Simulation summary

According to DFT-r2SCAN, spinel MnFe2O4 (space group Fd-3m, cubic) has a largest site-resolved magnetic moment of 3.86 μ_B, a magnetization of 0.77 T and an energy advantage of parallel spin alignment over the best alternative arrangement of -288 meV per magnetic atom. When it is measured, the ordered moment is 4.6 μB (spinel, powder, for Mn, 4.2 K, mean over tetrahedral A site, about 81% Mn, rest Fe, neutron diffraction) and the saturation magnetisation is 0.515 T (298 K).

At the DFT-HSE06 level, Mo2O3 (space group R-3c, rhombohedral) shows a largest site-resolved magnetic moment of 1.07 μ_B and a magnetization of 0.00 T.

At the r2SCAN+U level, SrFe2(SeO3)4 (space group P2/m, monoclinic) shows a largest site-resolved magnetic moment of 4.02 μ_B, a magnetization of 0.00 T and an energy advantage of parallel spin alignment over the best alternative arrangement of -11 meV per magnetic atom.

According to DFT-r2SCAN, Ca3BiMn4O12 (space group Pm, monoclinic) has a largest site-resolved magnetic moment of 2.74 μ_B, a magnetization of 0.71 T, a spin polarization ratio at the Fermi energy (absolute value) of 100 % and an energy advantage of parallel spin alignment over the best alternative arrangement of 5 meV per magnetic atom.

According to DFT-r2SCAN, AgCdCr4Se8 (space group F-43m, cubic) has a largest site-resolved magnetic moment of 2.93 μ_B, a magnetization of 0.42 T, a spin polarization ratio at the Fermi energy (absolute value) of 58 % and an energy advantage of parallel spin alignment over the best alternative arrangement of 25 meV per magnetic atom.

At the r2SCAN+rVV10 level, Sc4MgIn3 (space group I4/mmm) shows a largest site-resolved magnetic moment of 0.33 μ_B, a magnetization of 0.00 T and a spin polarization ratio at the Fermi energy (absolute value) of 0.00 %.

According to DFT-r2SCAN, MnPt8 (space group I4/mmm) has a largest site-resolved magnetic moment of 4.06 μ_B, a magnetization of 0.48 T, a spin polarization ratio at the Fermi energy (absolute value) of 12 % and an energy advantage of parallel spin alignment over the best alternative arrangement of 14 meV per magnetic atom.

According to DFT-r2SCAN, CrPtAl (space group P6_3/mmc, hexagonal) has a largest site-resolved magnetic moment of 3.32 μ_B, a magnetization of 0.00 T, a spin polarization ratio at the Fermi energy (absolute value) of 0.00 % and an energy advantage of parallel spin alignment over the best alternative arrangement of -282 meV per magnetic atom.

At the r2SCAN+U level, MgMnSnO4 (space group Imma, orthorhombic) shows a largest site-resolved magnetic moment of 4.09 μ_B, a magnetization of 0.00 T and an energy advantage of parallel spin alignment over the best alternative arrangement of -15.5 meV per magnetic atom.

According to DFT-r2SCAN, Dy4CoCu3 (space group Pmm2) (remark: 4f moments left out; the magnetic order is undecided) has a largest site-resolved magnetic moment of 1.23 μ_B, a magnetization of 0.00 T, a spin polarization ratio at the Fermi energy (absolute value) of 0.00 % and an energy advantage of parallel spin alignment over the best alternative arrangement of -3 meV per magnetic atom.

According to DFT-r2SCAN, Gd2NiAs2 (space group P6_3/mmc, hexagonal) (remark: the magnetic order is undecided) has a largest site-resolved magnetic moment of 7.04 μ_B, a magnetization of 0.00 T, a spin polarization ratio at the Fermi energy (absolute value) of 0.00 % and an energy advantage of parallel spin alignment over the best alternative arrangement of -2 meV per magnetic atom.

At the r2SCAN+U level, 8H-Ba2CrTaO6 shows a largest site-resolved magnetic moment of 2.35 μ_B, a magnetization of 0.00 T and an energy advantage of parallel spin alignment over the best alternative arrangement of -57 meV per magnetic atom.

According to DFT-r2SCAN, La4Sn2O (space group I4/mmm, tetragonal) has a largest site-resolved magnetic moment of 0.18 μ_B, a magnetization of 0.08 T and a spin polarization ratio at the Fermi energy (absolute value) of 46 %.

At the r2SCAN+U level, TiV(PO4)2 (space group R3, rhombohedral) (remark: the magnetic order is undecided) shows a largest site-resolved magnetic moment of 2.31 μ_B, a magnetization of 0.08 T and an energy advantage of parallel spin alignment over the best alternative arrangement of -33 meV per magnetic atom.

At the DFT-r2SCAN level, TbFe3B2 (space group P6/mmm) (remark: 4f moments left out) shows a largest site-resolved magnetic moment of 2.31 μ_B, a magnetization of 0.00 T, a spin polarization ratio at the Fermi energy (absolute value) of 0.00 % and an energy advantage of parallel spin alignment over the best alternative arrangement of -39 meV per magnetic atom.

At the DFT-r2SCAN level, GdZn3N3 (space group P6_3/mmc, hexagonal) shows a largest site-resolved magnetic moment of 6.87 μ_B, a magnetization of 0.00 T and an energy advantage of parallel spin alignment over the best alternative arrangement of -1 meV per magnetic atom.

At the r2SCAN+D4 level, Ti5Ir (space group Cmmm, orthorhombic) shows a largest site-resolved magnetic moment of 0.99 μ_B, a magnetization of 0.00 T, a spin polarization ratio at the Fermi energy (absolute value) of 0.00 % and an energy advantage of parallel spin alignment over the best alternative arrangement of -21 meV per magnetic atom.

According to DFT-r2SCAN, V4Co2N (space group Fd-3m, cubic) has a largest site-resolved magnetic moment of 1.23 μ_B, a magnetization of 0.50 T, a spin polarization ratio at the Fermi energy (absolute value) of 48 % and an energy advantage of parallel spin alignment over the best alternative arrangement of 27 meV per magnetic atom.

At the DFT-r2SCAN level, Ac6P5 (space group C2/m) (remark: the magnetic order is undecided) shows a largest site-resolved magnetic moment of 0.02 μ_B, a magnetization of 0.03 T and a spin polarization ratio at the Fermi energy (absolute value) of 21 %.

According to DFT-r2SCAN, Pu2Ga (space group P63/mmc) has a largest site-resolved magnetic moment of 5.43 μ_B, a magnetization of 0.00 T, a spin polarization ratio at the Fermi energy (absolute value) of 0.00 % and an energy advantage of parallel spin alignment over the best alternative arrangement of -10 meV per magnetic atom.

According to DFT-r2SCAN, Ca2MnIr3 (space group R-3m) has a largest site-resolved magnetic moment of 3.61 μ_B, a magnetization of 0.00 T, a spin polarization ratio at the Fermi energy (absolute value) of 0.00 % and an energy advantage of parallel spin alignment over the best alternative arrangement of -38 meV per magnetic atom.

According to DFT-r2SCAN, MgMn6Sn6 (space group P6/mmm) has a largest site-resolved magnetic moment of 3.68 μ_B, a magnetization of 0.00 T, a spin polarization ratio at the Fermi energy (absolute value) of 0.00 % and an energy advantage of parallel spin alignment over the best alternative arrangement of -34 meV per magnetic atom. In experiments on it, the ordered moment is 2.32 μB (powder, for Mn, 2 K, neutron diffraction).

According to DFT-r2SCAN, BaGd2O4 (space group Pnma) has a largest site-resolved magnetic moment of 6.85 μ_B, a magnetization of 0.00 T and an energy advantage of parallel spin alignment over the best alternative arrangement of -3 meV per magnetic atom.

According to DFT-r2SCAN, KBa2As (space group P-3m1, trigonal) (remark: the magnetic order is undecided) has a largest site-resolved magnetic moment of 0.04 μ_B, a magnetization of 0.04 T and a spin polarization ratio at the Fermi energy (absolute value) of 42 %.

At the DFT-r2SCAN level, WFe22B6 (space group F-43m) shows a largest site-resolved magnetic moment of 3.13 μ_B, a magnetization of 2.00 T, a spin polarization ratio at the Fermi energy (absolute value) of 31 % and an energy advantage of parallel spin alignment over the best alternative arrangement of 49 meV per magnetic atom.

At the DFT-r2SCAN level, CrVO4-III shows a largest site-resolved magnetic moment of 2.34 μ_B, a magnetization of 0.00 T and an energy advantage of parallel spin alignment over the best alternative arrangement of -16 meV per magnetic atom. Measurements on it find an ordered moment of 2.1 μB (for Cr, 4.2 K).

According to r2SCAN+rVV10, BaFeF4 (space group Cmc2_1, orthorhombic) has a largest site-resolved magnetic moment of 3.36 μ_B, a magnetization of 0.00 T and an energy advantage of parallel spin alignment over the best alternative arrangement of -33 meV per magnetic atom. Experimentally, it has an ordered moment of 4.1 μB (for Fe, 4.2 K).

According to DFT-r2SCAN, Dy6TlSi2 (space group P-62m, hexagonal) (remark: 4f moments left out) has a largest site-resolved magnetic moment of 0.41 μ_B, a magnetization of 0.24 T, a spin polarization ratio at the Fermi energy (absolute value) of 91 % and an energy advantage of parallel spin alignment over the best alternative arrangement of 18 meV per magnetic atom.

At the DFT-r2SCAN level, SrMo2O2(P2O7)2 (space group P2_1/c, monoclinic) shows a largest site-resolved magnetic moment of 0.41 μ_B, a magnetization of 0.00 T and an energy advantage of parallel spin alignment over the best alternative arrangement of -8 meV per magnetic atom.

At the r2SCAN+U level, Zn2V4O9 (space group C2/m, monoclinic) (remark: the magnetic order is undecided) shows a largest site-resolved magnetic moment of 1.41 μ_B, a magnetization of 0.00 T and an energy advantage of parallel spin alignment over the best alternative arrangement of -20 meV per magnetic atom.

At the DFT-r2SCAN level, CeCoGe2 (space group Cmcm, orthorhombic) shows a largest site-resolved magnetic moment of 0.84 μ_B, a magnetization of 0.00 T, a spin polarization ratio at the Fermi energy (absolute value) of 0.00 % and an energy advantage of parallel spin alignment over the best alternative arrangement of -16 meV per magnetic atom.

According to DFT-r2SCAN, Ti2SbO2 (space group I4/mmm, tetragonal) has a largest site-resolved magnetic moment of 0.49 μ_B, a magnetization of 0.00 T, a spin polarization ratio at the Fermi energy (absolute value) of 0.00 % and an energy advantage of parallel spin alignment over the best alternative arrangement of -38 meV per magnetic atom.